Calculated properties

| Crystal | Symmetry | Method | Calculated density [g/cc] | ⟨d$_{NN}$⟩ [Å] | Cell parameter a [Å] | Mean Gd-site bond distance (CN = 6) [Å] | experiment |
|---|---|---|---|---|---|---|---|
| Ba2GdSbO6 | Fm-3m | DFT-PBEsol | 7.127 | 2.219 | 8.460 | 2.234 | density = 7.054 g/cm³, a = 8.475 Å (295 K, powder X-ray Rietveld refinement) |